Formula & Space group & Method & Formation energy [eV/atom] & experimental value \\
\hline
palmierite-type Ba$_{3}$Nb$_{2}$O$_{8}$ & - & HSEsol & -3.05 & - \\
Mg1 Ni2 Y2 & P4/mbm & r²SCAN & -0.32 & - \\
Zr6Mn7 & C2/m & r²SCAN & -0.10 & - \\
2H-VSe$_{2}$ & - & r²SCAN+rVV10 & -0.85 & - \\
O4 Rb2 U1 & I4/mmm & r²SCAN+rVV10 & -2.87 & formation enthalpy = -1923 kJ/mol (298.15 K, solution calorimetry) \\
Nb2 Ni7 & C2/m & r²SCAN & -0.24 & - \\
Hf1 N1 Ti2 & C2/m & r²SCAN & -1.04 & - \\
Cu3 H2 Mo2 O10 & P$\bar{1}$ & r²SCAN+U & -1.39 & - \\